First-principles data

RhCaSe3 (Cmcm, no. 63) by SevenNet-l3i5 (machine-learned potential) -> average volume per atom 21.7 Å³ per atom
SmAuO3 (Pm-3m) by PET-OMat-S (machine-learned potential) -> average volume per atom 14.1 Å³ per atom
ordered Zn0.5Cd0.5S0.5Se0.25Te0.25 (Aem2, no. 39) by DFT (r2SCAN) -> average volume per atom 25.3 Å³ per atom
C6H28N6S6Ge2 (P-1, no. 2) by DFT-PBEsol -> average volume per atom 10.4 Å³ per atom
fcc Ag, under biaxial strain of -0.75% in the (110) plane by SevenNet-0 (machine-learned potential) -> average volume per atom 18.0 Å³ per atom; vs measured: unstrained Ag (Fm-3m): volume 17.05 Å³/atom (293 K, diffraction)
Ru5Ti2 (R-3m, no. 166) by hybrid DFT (HSE06) -> average volume per atom 14.2 Å³ per atom
Ni7Ge2Si2 (P3m1, no. 156), pressure: 9 GPa by DFT (r2SCAN) -> average volume per atom 11.2 Å³ per atom
Pt2CuGa (P4/mmm) by mBEEF -> average volume per atom 13.5 Å³ per atom
MnGe2SeTe2 (Immm, no. 71) by DFT-PBEsol (remark: not the ground state) -> average volume per atom 23.5 Å³ per atom
Ni6Sc2B (Fm-3m, no. 225), uniaxial strain ∥ [110]: +2.4% by PET-OMat-S (machine-learned potential) -> average volume per atom 12.1 Å³ per atom
C18H12N4 (P-1, no. 2), pressure: 2 GPa by r²SCAN+D3(BJ) -> average volume per atom 9.3 Å³ per atom; vs measured: C18H12N4 (P-1) at ambient pressure: volume 11.19 Å³/atom (295 K, diffraction)
NbBaS3 (Pm-3m, no. 221), under biaxial strain of +1% in the (001) plane by DFT (r2SCAN) -> average volume per atom 23.5 Å³ per atom
C17H15NS4 (P1, no. 1) by r²SCAN+D3(BJ) -> average volume per atom 11.0 Å³ per atom
CuLaSb2O7Cl (P4/mmm, no. 123), pressure: 3 GPa by DFT (r2SCAN) -> average volume per atom 14.4 Å³ per atom
AlMn3 (P4/mmm, no. 123) by DFT (r2SCAN) -> average volume per atom 11.1 Å³ per atom
InSbSTe2 (Cm) by vdW-DF-C09 -> average volume per atom 28.4 Å³ per atom
moganite (SiO2), uniaxial strain ∥ [100]: -1.5% by DFT-PBEsol -> average volume per atom 12.9 Å³ per atom; vs measured: unstrained SiO2 (C2/c): volume 12.67 Å³/atom (298 K, diffraction)
TiNb2Pb3O9 (P-3m1, no. 164) by GAM -> average volume per atom 13.5 Å³ per atom
CoZn2Ge (P63/mmc) by DFT-PBEsol -> average volume per atom 13.5 Å³ per atom
NiAlMo8Ta2 (P-1, no. 2) by DFT-PBEsol -> average volume per atom 15.3 Å³ per atom
alpha-CO (P213, no. 198), uniaxial strain ∥ [001]: -1.2% by HSE06+D3 (remark: doubtful: the cell may not be fully relaxed) -> average volume per atom 22.6 Å³ per atom
ordered LuSc1.5Ga0.5N3 (Pm, no. 6) by DFT-PBEsol -> average volume per atom 11.6 Å³ per atom
InRhCo2C (P4/mmm) by DFT-PBEsol -> average volume per atom 11.7 Å³ per atom
Se (R-3m), at 8 GPa by r²SCAN+D3(BJ) -> average volume per atom 21.6 Å³ per atom; vs measured: Se (P21/c) at ambient pressure: volume 28.47 Å³/atom (173 K, diffraction)
In2S3 (R-3m, no. 166) by DFT (LDA) -> average volume per atom 23.2 Å³ per atom; vs measured: In2S3 (R-3c): volume 21.83 Å³/atom (diffraction)
Cu2Y3GdO8 (Amm2, no. 38), uniaxial strain ∥ [010]: -1% by DFT (r2SCAN) -> average volume per atom 12.3 Å³ per atom
Cs6TeSO8F2 (F-43m, no. 216), under biaxial strain of -1.5% in the (111) plane by PET-OMAD-S (machine-learned potential) -> average volume per atom 24.1 Å³ per atom
Co4Au5In (P4/mmm) by DFT (r2SCAN) (remark: doubtful: it relaxed to a cell whose proportions differ from the given one's by over 8%) -> average volume per atom 15.8 Å³ per atom
infinite-layer SrCuO2 (P4/mmm) by OFR2 -> average volume per atom 13.1 Å³ per atom
PtCu3Al (Imm2) by DFT-PBEsol -> average volume per atom 12.6 Å³ per atom
Li2SnF6 (P-31m) by DFT (r2SCAN) -> average volume per atom 10.6 Å³ per atom
rhodplumsite (Pb2Rh3S2), under biaxial strain of +0.8% in the (0001) plane by DFT (r2SCAN) -> average volume per atom 19.2 Å³ per atom